Simulation summary

compound & symmetry & system & theory & remark & result & experimental value \\
\hline
Pt2ZrAl & P6_3/mmc, no. 194 & (0001) surface & r²SCAN & - & surface energy 2.02 J/m² & - \\
CaAuPb & P-6m2, no. 187 & - & r²SCAN & - & net magnetic moment 0.00 μB per atom & - \\
CsCl-type RuSi & Pm-3m & - & GGA-PBE & - & formation energy -0.63 eV per atom & RuSi (phase not stated): formation enthalpy -84.5 kJ/mol (298 K) \\
CdInAlTe4 & I-4 & - & HSE06+D3 & - & net magnetic moment 0.00 μB per atom & - \\
AgBiCr2O8 & I-4, no. 82 & (112) surface & band alignment in G0W0 (on r2SCAN's bands) & - & ionisation energy by G0W0 at the most stable face 7.65 eV; electron affinity by G0W0 5.23 eV & - \\
BaTi2Rh2 & I4/mmm, no. 139 & - & r²SCAN & - & density 6.60 g/cm³; energy above competing phases 188 meV/atom; cohesive energy 4.92 eV/atom; states at Fermi level 0.74 per eV per atom & - \\
Li4BaNi & P4/nbm, no. 125 & - & r²SCAN & - & theoretical band gap 0.00 eV & - \\
SiH2Cl(NMe2), 200 °C & - & - & PBE-D3 & - & saddle energy on oxide 0.01 eV; reaction energy on oxide -0.43 eV; log10 of the selectivity for oxide 1.82 & - \\
Ba3In2O5Se & P4/mmm, no. 123 & - & r²SCAN & - & formation energy -2.34 eV per atom & - \\
HgSb2O6 & P-31m, no. 162 & - & r2SCAN+rVV10 & - & formation energy -1.34 eV per atom & - \\
monoclinic Cu2GeS3 & Cc & - & HSE06+D3 & - & net magnetic moment 0.00 μB per atom & - \\
H3CO-Si-CH2-Si(O)(O)-OH dimer structure & - & - & GGA-PBE & - & strain and crowding energy 0.74 eV per dimer; ionisation energy 4.22 eV & - \\
Si: silicon with 3 B, 1 N and 1 H added, and 3 Si removed, in charge state −2, structure 94d7e6 & - & - & r²SCAN & - & energy from the start -1.69 eV & - \\
Zr2Rh2Pb & P4/mbm, no. 127 & (110) surface & PET-MAD, on structures that it relaxed and DFT didn't & on the Zr side of (110), with the saddle 1.12 eV below the gas & barrier to splitting gaseous N2 by a learned potential, which relaxed the structures 0.00 eV & - \\
CuS2 & Pnnm, no. 58 & - & r²SCAN & - & theoretical band gap 0.00 eV & CuS2 (Pa-3): band gap 0 eV (a metal, no gap) \\
Ba2UO5 & Pnma & - & r²SCAN & - & net magnetic moment 0.00 μB per atom & - \\
Sr3GaP3 & Cmce, no. 64 & - & HSE & - & theoretical least direct gap 1.40 eV & - \\
Y2Bi4O9 & C222 & - & r²SCAN & - & net magnetic moment 0.00 μB per atom & - \\
Th2Rh2In & P4/mbm, no. 127 & - & r²SCAN & - & net magnetic moment 0.00 μB per atom & - \\
rock-salt NbC & - & - & r²SCAN & - & volume 11.2 Å³ per atom & volume 11.16 Å³/atom (diffraction) \\
Pd overlayer on Ru(0001) (−1% applied strain) & - & - & PBE & - & d-band centre -2.39 eV; lowest exchange energy with the second layer 0.95 eV; height of OH above the scaling line -0.09 eV; overpotential of oxygen reduction 0.921 V & - \\
CaBeH4 & I4_1/a, no. 88 & - & r²SCAN & - & net magnetic moment 0.00 μB per atom & - \\
NdPt2Si2 & P4/nmm, no. 129 & H_i defect & r²SCAN & 4f moments left out & binding energy of one added H atom -0.45 eV; volume that one added H atom takes up 2.1 Å³; change of the cell's net moment with one H atom added 0.00 μB & - \\
ZrRhP & Pnma, no. 62 & - & r²SCAN & - & net magnetic moment 0.00 μB per atom & - \\